Within GGA-PBE, the barium zirconium ruthenium oxide Ba2ZrRuO6 (space group Fm-3m, No. 225) is found to have a volume of 14.1 Å³/atom.
Within optB88-vdW, PbSnCO (space group P3m1, No. 156) is found to have a volume of 20.1 Å³/atom.
Within GGA-PBEsol, Y2InN3 (space group C2/m) is found to have a volume of 13.7 Å³/atom.
the indium yttrium aluminum nitride InY2AlN4 (space group P-4m2, No. 115) was studied in SCAN, where its volume equals 14.9 Å³/atom.
Within PET-OMat-S (machine-learned potential), TiNbSiGe (space group Pmmm, No. 47) is found to have a volume of 16.2 Å³/atom.
Within GGA-PBE, the magnesium zinc oxide MgZnO2 (space group P4/nmm, No. 129) is found to have a volume of 9.9 Å³/atom.
GaAl3P2As2 (space group Pm) (+2% biaxial strain in the (001) plane) was studied in GGA-PBE, where its volume equals 22.8 Å³/atom.
the tantalum tungsten silicide TaW2Si6 (space group C2/m, No. 12) was studied in PET-OMat-S (machine-learned potential), where its volume equals 14.0 Å³/atom.
Within PET-OMAD-S (machine-learned potential), GaB5P3As3 (space group P3m1, No. 156) (uniaxial strain ε = +1.5% along [0001]) is found to have a volume of 13.8 Å³/atom.
In (space group Cmce, No. 64) was studied in GGA-PBEsol, where its volume equals 28.3 Å³/atom. Measurements on In (I4/mmm) find a volume of 26.14 Å³/atom (diffraction).
Within GGA-PBEsol, InSbSeTe2 (space group Imm2, No. 44) (biaxially strained by +2.4% in the (001) plane) is found to have a volume of 29.2 Å³/atom.
Within GGA-PBE, the cadmium cobalt oxide CdCo5O6 (space group P3m1, No. 156) (8 GPa) is found to have a volume of 11.7 Å³/atom.
Within r²SCAN, Ta2W2Ge3Si5 (space group Pm, No. 6) (uniaxial strain ε = +1.2% along [001]) is found to have a volume of 14.7 Å³/atom.
hexagonal WO3 (space group P6/mmm) (+1% uniaxial strain along [1-100]) was studied in GGA-PBEsol, where its volume equals 15.2 Å³/atom. Experimentally, unstrained WO3 (P6/mmm) has a volume of 14.99 Å³/atom (diffraction).
Within LDA, the zinc telluride ZnTe (space group P6_3mc, No. 186) (biaxially strained by -1% in the (0001) plane) is found to have a volume of 27.6 Å³/atom. Measurements on unstrained ZnTe (F-43m) find a volume of 28.08 Å³/atom (diffraction).
Within SevenNet-l3i5 (machine-learned potential), MgSnN2 (space group P3m1) is found to have a volume of 14.5 Å³/atom.
the lanthanum yttrium aluminum oxide LaYAl2O6 (space group R32, No. 155) was studied in SevenNet-0+D3(BJ) (machine-learned potential), where its volume equals 10.6 Å³/atom.
the copper zinc oxide Cu3Zn2O5 (space group R-3m, No. 166) was studied in GGA-PBE, where its volume equals 9.9 Å³/atom.
Within GGA-PBE, the titanium tantalum germanide TiTaGe4 (space group F222, No. 22) (biaxially strained by +1% in the (100) plane) is found to have a volume of 16.5 Å³/atom.
intermetallic SmNd (space group P6_3/mmc, No. 194) was studied in GGA-PBEsol, where its volume equals 32.2 Å³/atom.
intermetallic Au2CuSn3 (space group P-3m1, No. 164) (uniaxial strain ε = -2% along [1-100]) was studied in GGA-PBEsol, where its volume equals 20.9 Å³/atom.
wurtzite SiGe (space group P6_3mc, No. 186) (biaxially strained by +4.5% in the (0001) plane) was studied in PET-OMAD-S (machine-learned potential), where its volume equals 22.7 Å³/atom.
Within GGA-PBEsol, RuPt (space group P-6m2) (-1.5% biaxial strain in the (11-20) plane) is found to have a volume of 14.0 Å³/atom.
the yttrium niobium oxide YNbO4 (space group P-4m2, No. 115) was studied in AM05, where its volume equals 11.3 Å³/atom. Measurements on YNbO4 (C2/c) find a volume of 12.22 Å³/atom (diffraction).
the indium aluminum nitride InAlN2 (space group P3m1, No. 156) (biaxially strained by -0.5% in the (0001) plane) was studied in GGA-PBEsol, where its volume equals 12.8 Å³/atom.
intermetallic FePtNi6 (space group P4/mmm, No. 123) (uniaxial strain ε = -1.5% along [001]) was studied in GGA-PBE, where its volume equals 11.6 Å³/atom.
Within LDA, MoSeTe (space group P-6m2, No. 187) (biaxially strained by +3.6% in the (0001) plane) is found to have a volume of 22.5 Å³/atom.
PbCdSeTe (space group R3m) (+0.8% uniaxial strain along [0001]) was studied in PET-OMat-S (machine-learned potential), where its volume equals 29.4 Å³/atom.
Within PBE+D3(BJ), Ca6Bi3Br2Cl (space group P31m, No. 157) is found to have a volume of 35.5 Å³/atom.
the potassium scandium zirconium oxide KScZr2O6 (space group Pmm2, No. 25) (3 GPa) was studied in vdW-DF2, where its volume equals 14.8 Å³/atom.
Within GGA-PBEsol, FeSb2 (space group I4/mcm) (-0.5% uniaxial strain along [001]) is found to have a volume of 18.6 Å³/atom. Experimentally, unstrained FeSb2 (Pnnm) has a volume of 20.32 Å³/atom (diffraction).
the magnesium cadmium mercury telluride Mg2CdHgTe4 (space group Cm, No. 8) was studied in revPBE+D3(BJ), where its volume equals 33.3 Å³/atom.